Calculated properties

Task: estimate the v2-sregTM result for C16H20Te2 [P-1].
Answer: hole conductivity effective mass (directional harmonic mean) 2.963 mₑ

Task: estimate the LDA result for PbCaSr [Pnma] (+3.6% shear strain between [010] and [001]) (remark: doubtful: the gap is so narrow that the bands may be inverted).
Answer: hole conductivity effective mass (directional harmonic mean) 0.207 mₑ

Q: What does r²SCAN give for YSc2AlN4 [C2/m] (+1% biaxial strain in the (010) plane)?
A: The hole conductivity effective mass (directional harmonic mean) is 0.418 mₑ, the strain energy is 2.927 meV atom⁻¹ and the half-trace of the in-plane stress tensor (compression negative) is 4.274 GPa.

Q: What does rVV10 give for C4H6N4O3Se2 [P-1] (-1.6% biaxial strain in the (100) plane) (remark: doubtful)?
A: The hole conductivity effective mass (directional harmonic mean) is 4.945 mₑ.

Task: estimate the rVV10 result for carbon dioxide [P42/mnm] (at 3 GPa) (remark: doubtful: two programs disagree under rVV10).
Answer: hole conductivity effective mass (directional harmonic mean) 2.247 mₑ

Task: estimate the WC result for Sb2SeO6 [Ccce] (remark: doubtful).
Answer: hole conductivity effective mass (directional harmonic mean) 1.482 mₑ

Task: estimate the GGA-PBEsol result for CdKCO3Cl [P-6m2] (remark: doubtful).
Answer: hole conductivity effective mass (directional harmonic mean) 5.487 mₑ

Task: estimate the TPSS result for SnSO3 [P21/m] (on the lattice of PbSO3).
Answer: hole conductivity effective mass (directional harmonic mean) 1.280 mₑ

Q: What does r²SCAN give for InTlB2O6 [R-3] (-1% biaxial strain in the (11-20) plane)?
A: The hole conductivity effective mass (directional harmonic mean) is 1.405 mₑ, the strain energy is 1.853 meV atom⁻¹ and the half-trace of the in-plane stress tensor (compression negative) is -2.405 GPa.

Task: estimate the mBJ result for IrSbP [P21/c] (+1.6% biaxial strain in the (001) plane, other dimensions held).
Answer: hole conductivity effective mass (directional harmonic mean) 0.312 mₑ

Q: What does r²SCAN give for Sn3GeO8 [Pmmm] (+1% biaxial strain in the (010) plane)?
A: The hole conductivity effective mass (directional harmonic mean) is 1.632 mₑ, the strain energy is 3.443 meV atom⁻¹ and the half-trace of the in-plane stress tensor (compression negative) is 5.166 GPa.

Q: What does MGGAC give for Ca2PbO4 [I4/mmm]?
A: The hole conductivity effective mass (directional harmonic mean) is 1.406 mₑ.

Q: What does TASK give for CTe2 [Pbcn] (remark: doubtful)?
A: The hole conductivity effective mass (directional harmonic mean) is 0.572 mₑ.

Task: estimate the r²SCAN result for ZnCd6MgS8 [P-42m] (at 4 GPa).
Answer: hole conductivity effective mass (directional harmonic mean) 0.434 mₑ

Task: estimate the GGA-PBEsol result for TaNa2CsSe3O [Cm] (at 1 GPa).
Answer: hole conductivity effective mass (directional harmonic mean) 1.039 mₑ

Task: estimate the HSE result for Ag2MgBaAs2O8 [P-3] (remark: doubtful).
Answer: hole conductivity effective mass (directional harmonic mean) 1.780 mₑ

Q: What does HISS give for C6H10Cl4N4Pt [P-1] (at 1.5 GPa) (remark: doubtful)?
A: The hole conductivity effective mass (directional harmonic mean) is 3.498 mₑ.

Q: What does BLYP give for ScYLi2Te4 [P-1] (remark: doubtful: the gap is so narrow that the bands may be inverted)?
A: The hole conductivity effective mass (directional harmonic mean) is 0.281 mₑ.

Task: estimate the r²SCAN result for K2GeCl6 [I4/m] (remark: doubtful).
Answer: hole conductivity effective mass (directional harmonic mean) 1.533 mₑ

Q: What does MGGAC give for MgTe [F-43m] (at 1.5 GPa)?
A: The hole conductivity effective mass (directional harmonic mean) is 0.537 mₑ.

Task: estimate the HSE12s result for C10H24Cu2N4O8 [P-1] (at 4 GPa) (remark: not the ground state).
Answer: hole conductivity effective mass (directional harmonic mean) 1.848 mₑ and highest spin magnetic moment among all atomic sites 0.787 Bohr magnetons

Q: What does WC give for Nb2CaLi2O7 [I4/mmm]?
A: The hole conductivity effective mass (directional harmonic mean) is 1.633 mₑ.

As measured, NiTiO3 (R-3) at ambient pressure has an ordered moment of 2.25 μB (powder, for Ni, neutron diffraction).
Task: estimate the HSE result for ilmenite NiTiO3 [R-3] (at 4 GPa).
Answer: hole conductivity effective mass (directional harmonic mean) 1.342 mₑ and highest spin magnetic moment among all atomic sites 1.713 Bohr magnetons

Task: estimate the r²SCAN result for BaPd2S4 [P21/m] (+1.6% biaxial strain in the (001) plane, other dimensions held).
Answer: hole conductivity effective mass (directional harmonic mean) 1.532 mₑ, strain energy 4.334 meV atom⁻¹ and half-trace of the in-plane stress tensor (compression negative) 2.007 GPa

Task: estimate the r²SCAN result for AlGa3Zn2O8 [R-3m] (remark: doubtful).
Answer: hole conductivity effective mass (directional harmonic mean) 1.851 mₑ

Task: estimate the r²SCAN result for Sn2La2O5Se2 [I4/mmm].
Answer: hole conductivity effective mass (directional harmonic mean) 0.394 mₑ and median optical transition energy 5.875 eV

Q: What does r²SCAN give for PbH3Br [Cmc21] (at 2.5 GPa) (remark: doubtful)?
A: The hole conductivity effective mass (directional harmonic mean) is 0.891 mₑ.

Task: estimate the r²SCAN result for Nb4NaK3O12 [Im-3m] (remark: doubtful).
Answer: hole conductivity effective mass (directional harmonic mean) 1.499 mₑ

Task: estimate the OFR2 result for Ag2Ba2Te2Se [C2/m] (remark: doubtful).
Answer: hole conductivity effective mass (directional harmonic mean) 0.404 mₑ

Task: estimate the GGA-PBEsol result for LiZnCdGaSe4 [I-4] (+0.75% biaxial strain in the (110) plane).
Answer: hole conductivity effective mass (directional harmonic mean) 0.339 mₑ, strain energy 0.643 meV atom⁻¹ and half-trace of the in-plane stress tensor (compression negative) 0.589 GPa

Q: What does LDA give for Cd3HgS4 [Amm2] (-0.75% biaxial strain in the (010) plane)?
A: The hole conductivity effective mass (directional harmonic mean) is 0.284 mₑ, the strain energy is 0.718 meV atom⁻¹ and the half-trace of the in-plane stress tensor (compression negative) is -0.623 GPa.

Q: What does r²SCAN give for BiYSr2O2Te3 [Cm] (+2.4% biaxial strain in the (001) plane)?
A: The hole conductivity effective mass (directional harmonic mean) is 0.651 mₑ, the strain energy is 6.467 meV atom⁻¹ and the half-trace of the in-plane stress tensor (compression negative) is 1.499 GPa.